DFT results

[PBEsol] HfSi6C7 (Imm2): calculated E_gap = 0.8 eV
[HSE06] trigonal ordered BaAl0.5Ga0.5SnH (P3m1), uniaxial strain ∥ [0001]: +2.25%, transverse dimensions constant: calculated E_gap = 1.0 eV
[HSE06] triclinic silver gold mercury sulfide AgAu3Hg4S4 (P-1), +3% biaxial (100) strain at constant perpendicular cell length: calculated E_gap = 2.0 eV
[HSE06+D3(BJ)] monoclinic silver gold chloride AgAuCl4 (C2/m), with the lattice vectors of AgAuBr4: calculated E_gap = 2.0 eV
[PBEsol0] cristobalite-type GeO2 (P4_12_12): calculated E_gap = 6.2 eV; vs experiment: GeO2 (rutile, P42/mnm): band gap = 4.68 eV
[HSE06] orthorhombic Mn-Pd compound MnPd5 (Amm2), -0.75% uniaxial strain parallel to [100]: calculated E_gap = 0.0 eV
[r2SCAN] CuLaPd (P-62m): calculated E_gap = 0.0 eV
[r2SCAN] orthorhombic Pd-Au-Cu compound Pd5AuCu8 (Amm2), under an applied pressure of 5 GPa: calculated E_gap = 0.0 eV
[r2SCAN] cubic Ta-Ag compound TaAg (Pm-3m): calculated E_gap = 0.0 eV
[HSE06] HfZr2PdNi3Sb4 (Pm), on the lattice of HfZr2PdNi3As4: calculated E_gap = 0.0 eV
[HLE16] triclinic C6H16O14 (P-1), under an applied pressure of 2 GPa: calculated E_gap = 6.7 eV
[RS-DDH] KNiO6I (P312), -1.2% uniaxial strain along [0001]: calculated E_gap = 3.6 eV
[HSE06] monoclinic ordered In0.125Al0.875As0.875P0.125 (Cm), under an applied pressure of 6 GPa: calculated E_gap = 1.9 eV
[PBEsol+DMFT] MnCo2Zn3 (Cmmm), -0.5% biaxial strain in the (001) plane: calculated E_gap = 0.0 eV
[mBEEF] triclinic C6H8Al2O4 (P-1), under an applied pressure of 1.5 GPa: calculated E_gap = 3.1 eV
[PBEsol] Ni2AgSn6 (C2/m), -0.75% biaxial strain in the (001) plane: calculated E_gap = 0.0 eV
[revM06] trigonal bismuth selenide Bi2Se3 (P31c), under biaxial strain of -1% in the (10-10) plane: calculated E_gap = 2.5 eV; vs experiment: unstrained Bi2Se3 (tetradymite type, R-3m): band gap = 0.28 eV
[r2SCAN] hexagonal Cd3Y3RhCuZn (P-62c), with the lattice vectors of Mg3Y3RhCuZn: calculated E_gap = 0.0 eV
[HSE06] tetragonal neodymium copper oxide Nd2CuO4 (I4/mmm), under an applied pressure of 6 GPa (remark: doubtful): calculated E_gap = 0.0 eV
[MS1] cubic chromium aluminum phosphide Cr6AlP (Pm-3): calculated E_gap = 0.0 eV
[WC] tetragonal Ta-Mn-In compound TaMn2In (P4/mmm), FM spin arrangement: calculated E_gap = 0.0 eV
[MS-PBEl] orthorhombic Lu-Ni-Ir-Al compound Lu2NiIrAl4 (Amm2), under biaxial strain of -1.5% in the (010) plane: calculated E_gap = 0.0 eV
[SOGGA] ferroelectric LiTaO3 (R3c), under +2.25% shear between [0001] and [11-20]: calculated E_gap = 3.7 eV; vs experiment: unstrained LiTaO3 (near-stoichiometric ferroelectric LiTaO3, R3c): optical gap = 4.7 eV (UV-visible-NIR absorption)
[HSE06] rhombohedral barium hafnium phosphide BaHfP2 (R-3m): calculated E_gap = 0.0 eV